First-principles data

Within DFT-PBE, Pb2Ni21C6 [No. 225] is found to have a highest spin magnetic moment among all atomic sites of 0.000 μ_B.

Within DFT-HSE06, CsFeBr4 [P4/mmm] is found to have a highest spin magnetic moment among all atomic sites of 3.923 μ_B.

Within DFT-r2SCAN, Ni5NaF12 [No. 65] is found to have a highest spin magnetic moment among all atomic sites of 1.960 μ_B.

Fe11MgO16 [No. 25] was studied in DFT-r2SCAN, where its highest spin magnetic moment among all atomic sites equals 4.060 μ_B.

Within rev-vdW-DF2, ZnFeTe2 [No. 115] (+1.2% biaxial strain in the (001) plane) is found to have a highest spin magnetic moment among all atomic sites of 2.730 μ_B, an elastic strain energy of 0.970 meV atom⁻¹ and an average in-plane normal stress (+ tensile, − compressive) of 0.527 GPa.

Within DFT-PBEsol, ZnFeO2 [No. 12] (on the lattice of FeNiO2) is found to have a highest spin magnetic moment among all atomic sites of 3.440 μ_B.

Within DFT-HSE06, sarcopside-type Ni3P2O8 [No. 14] (at 9 GPa) is found to have a highest spin magnetic moment among all atomic sites of 1.738 μ_B.

Within HSEsol, InCe3O [No. 221] is found to have a highest spin magnetic moment among all atomic sites of 1.033 μ_B.

Within DFT-HSE06, VCdO3 [No. 99] is found to have a highest spin magnetic moment among all atomic sites of 0.691 μ_B.

In2EuSi2 [No. 99] (-1.2% uniaxial strain along [001]) was studied in DFT-PBEsol, where its highest spin magnetic moment among all atomic sites equals 6.553 μ_B, its elastic strain energy equals 0.895 meV atom⁻¹ and its uniaxial stress σ (positive in tension) equals -0.609 GPa.

CoNbO4 [C2/m] was studied in PBE+U, where its highest spin magnetic moment among all atomic sites equals 0.000 μ_B.

CrFeNaF6 [No. 1] was studied in DFT-r2SCAN, where its highest spin magnetic moment among all atomic sites equals 3.740 μ_B.

GdNi4Ga4Al4 [I4/mmm] was studied in PBE+U, where its highest spin magnetic moment among all atomic sites equals 6.920 μ_B.

Within PBE+U, Ga2Ni2Y2O9 [No. 55] is found to have a highest spin magnetic moment among all atomic sites of 1.560 μ_B.

schafarzikite (FeSb2O4) was studied in PBE+U, where its highest spin magnetic moment among all atomic sites equals 3.740 μ_B. In experiments on it, the ordered moment is 3.8 μB (for Fe, 4.2 K, neutron powder diffraction).

Within DFT (LDA), a sheet of VTe2 (on the lattice of CrTe2) is found to have a highest spin magnetic moment among all atomic sites of 0.425 μ_B.

MnCl2 [C2/m] (+1% uniaxial strain along [100]) was studied in rev-vdW-DF2, where its highest spin magnetic moment among all atomic sites equals 4.402 μ_B, its elastic strain energy equals 0.259 meV atom⁻¹ and its uniaxial stress σ (positive in tension) equals 0.498 GPa.

MnTiSr2O6 [No. 123] (+2% uniaxial strain along [100], other dimensions held) was studied in DFT (LDA) (remark: not the ground state), where its highest spin magnetic moment among all atomic sites equals 2.524 μ_B, its elastic strain energy equals 4.392 meV atom⁻¹ and its uniaxial stress σ (positive in tension) equals 6.677 GPa.

Within DFT-r2SCAN, NaNiVO4 [Cmcm] is found to have a highest spin magnetic moment among all atomic sites of 1.680 μ_B.

Ca3Mn4BiO12 [Pm] was studied in DFT-r2SCAN, where its highest spin magnetic moment among all atomic sites equals 3.190 μ_B.

FeK3F6 [No. 225] was studied in AM05, where its highest spin magnetic moment among all atomic sites equals 4.146 μ_B.

VTaO4 [No. 31] (on the lattice of TaNbO4) was studied in DFT-PBEsol (remark: doubtful), where its highest spin magnetic moment among all atomic sites equals 1.354 μ_B.

Within DFT (LDA), a two-dimensional crystal of titanium(III) bromide (+0.75% biaxial strain in its plane) is found to have a highest spin magnetic moment among all atomic sites of 0.837 μ_B, an elastic strain energy of 0.511 meV atom⁻¹ and an average in-plane stress (tensile positive) of 0.323 N/m.

VTiI6 [No. 162] (+1% uniaxial strain along [0001], other dimensions held) was studied in r2SCAN+rVV10, where its highest spin magnetic moment among all atomic sites equals 2.353 μ_B.